zircon-type VYO4 by PBE+D3 → lattice parameter a 7.136 Å, lattice parameter c 6.290 Å [lab value: a = 7.118, c = 6.289 Å (zircon type, single crystal)]
CrPdO2 (space group R-3m) by LAK → lattice parameter a 2.986 Å, lattice parameter c 18.321 Å [lab value: a = 2.923, c = 18.093 Å (delafossite, 300 K, hexagonal setting, synchrotron X-ray powder diffraction)]
α-Li3BO3 by revPBE → high-frequency dielectric constant 2.59
2H-WSe2 by RPBE (remark: it relaxed far from the starting structure) → highest zone-centre mode frequency (LO/TO splitting included) 294 cm⁻¹